Simulation summary

| crystal | space group | system | functional | remark | result | experiment |
|---|---|---|---|---|---|---|
| La3Pd3Cu2 | P-62m | - | r²SCAN | - | total magnetic moment per atom 0.0 μB/atom | - |
| NpIn$_3$ | No. 221 | (111) face | RPBE | - | E$_{ads}$(H) from RPBE 0.14 eV | - |
| RbB3O5 | P212121 | (100) surface | r²SCAN | - | E$_{surf}$ 0.3 J/m² | - |
| Ce$_2$(CN$_2$)$_3$ | No. 12 | - | r²SCAN | - | density 4.16 g/cm³; atomisation energy per atom 6.26 eV per atom | - |
| TaNb2B4 | Immm | (114) surface | PBEsol | - | vacuum work function 3.9 eV | - |
| Ag$_2$ZnGeTe$_2$Se$_2$ | No. 1 | - | r2SCAN+rVV10 | - | total magnetic moment per atom 0.0 μB/atom | - |
| Ag$_3$PS$_4$ | No. 31 | - | DD-r2SCANH with spin-orbit coupling | - | theoretical electronic band gap 2.6 eV | band gap = 2.43 eV (powder, diffuse reflectance) |
| NdGaSb2 | I-42d | - | r2SCANh | 4f moments left out | total magnetic moment per atom 0.0 μB/atom | - |